trigonal CsKPH (P3m1) by PBEsol (remark: without LO-TO splitting) => highest zone-center phonon 2106 cm-1
monoclinic PdCu2 (C2/m), +2.4% strain along [100], no Poisson relaxation by PBEsol (remark: without LO-TO splitting) => highest zone-center phonon 238 cm-1
tetragonal Sr2ScAg3 (P4/mmm) by HSEsol (remark: without LO-TO splitting) => highest zone-center phonon 166 cm-1
rhombohedral In5N4 (R-3m), at the lattice parameters of Sc5N4 by r²SCAN+D3(BJ) => density of states within about 0.2 eV of the Fermi level 0.062 states/eV per atom
tetragonal Li3NbO4 (I4/mmm), under biaxial strain of +1.5% in the (110) plane by vdW-DF2 => volume 9.9 Å³/atom [observed: unstrained Li3NbO4 (C2/m): volume = 9.48 Å³/atom (300 K, diffraction)]
trigonal CdHg3Zn4Te8 (P3m1) by Stillinger-Weber (force field) => shear modulus (Hill average) 18.07 GPa, Young's modulus (Hill average) 48.19 GPa, elastic constant C11 78.88 GPa, elastic constant C12 38.19 GPa, elastic constant C13 32.41 GPa, elastic constant C33 71.57 GPa
BiGaSeO6 (P312) by PBEsol => electron effective mass 0.79 m_e
Al7P3AsSb3 (R3m) by PBEsol (remark: doubtful: the gap is so narrow that the bands may be inverted) => hole mass (harmonic mean over directions) 0.278 m_e
hexagonal Zr2CAs (P63/mmc) by PBEsol => density of states within about 0.2 eV of the Fermi level 0.635 states/eV per atom, shear modulus (Hill average) 83.26 GPa, Young's modulus (Hill average) 215.0 GPa, elastic constant C11 231.6 GPa, elastic constant C12 126.0 GPa, elastic constant C13 137.6 GPa
orthorhombic V3CuAg (Cmcm) by HSE06 => volume 13.8 Å³/atom
tetragonal TaV2Mo5 (I4/mmm) by PBEsol => density of states within about 0.2 eV of the Fermi level 0.533 states/eV per atom
monoclinic Zr6C3N2 (C2/m) by r2SCAN => electron-phonon coupling constant λ 0.362, electrons' mean free path at 300 K 7.907 nm
trigonal W3MoSe2Te6 (P3m1) by LDA+SOC => calculated band gap 0.18 eV
cubic LiLuC (F-43m) by LDA => electron effective mass 0.84 m_e
orthorhombic CrFePd8Au2 (Fmmm) by r2SCAN (remark: not the ground state) => volume 15.2 Å³/atom
rhombohedral HfNbGe2 (R-3m) by HSE06 => formation energy -0.42 eV/atom
triclinic OsSi4As4 (P1) by HSE06 => calculated band gap 2.02 eV
orthorhombic Rb2Pt3Se4 (Fmmm) by vdW-DF3-opt2 => electron effective mass 0.62 m_e
tetragonal IrPt3 (P4/mmm) by mBEEF => mean Fermi velocity 3.682 10⁵ m/s
monoclinic Sc2SiGeO7 (Cm), under biaxial strain of -1.5% in the (001) plane by r²SCAN+D3(BJ)-ATM => mean electronic relative permittivity 3.454, long-wavelength refractive index (mean over directions) 1.859
monoclinic RaS2 (C2/c), under biaxial strain of +0.8% in the (001) plane by HISS => volume 32.0 Å³/atom
Y3Ni2CuAl3 (P-62m) by HSE06 (remark: doubtful: it includes the strain energy of another functional's geometry) => formation energy -0.58 eV/atom
cubic SrCu5 (F-43m), at the lattice parameters of SrAu5 by AM05 => density of states within about 0.2 eV of the Fermi level 0.491 states/eV per atom
tetragonal ScTiIrGa (P4mm) by PBEsol+DMFT => largest lasting moment of a d shell in the paramagnet 0.195 μB, largest instantaneous moment of a d shell 1.606 μB, mass enhancement of the quasiparticles 1.105
tetragonal Ti2Ir2BiSb (P-4m2) by LDA (remark: without LO-TO splitting) => highest zone-center phonon 272 cm-1
VTiSiC3 (P3m1) by LDA => volume 11.2 Å³/atom
rhombohedral TaNb3C3 (R3m) by MACE-MPA-0 (machine-learned potential) => volume 12.5 Å³/atom
B4N2PAs (R3m) by r2SCAN => lattice constant a 2.971 Å, lattice constant c 29.01 Å, density 3.980 g/cm³, mean distance to the nearest neighbour 1.711 Å, shortest distance from As to its first shell of neighbours 1.905 Å, longest distance from As to its first shell of neighbours 2.055 Å
orthorhombic Ag3Cl2At (Imm2) by HSE06 => calculated band gap 1.99 eV
Mo2PtRh (I4/mmm) by PBEsol => calculated band gap 0.00 eV
trigonal HfMoS3Te (P3m1), under an applied pressure of 3 GPa by r²SCAN+D3(BJ) => lowest optical phonon at the zone centre (negative if imaginary) 30.34 cm⁻¹
cubic K2ScO6Cl (Fm-3m) by r2SCAN (remark: doubtful) => hole mass (harmonic mean over directions) 1.643 m_e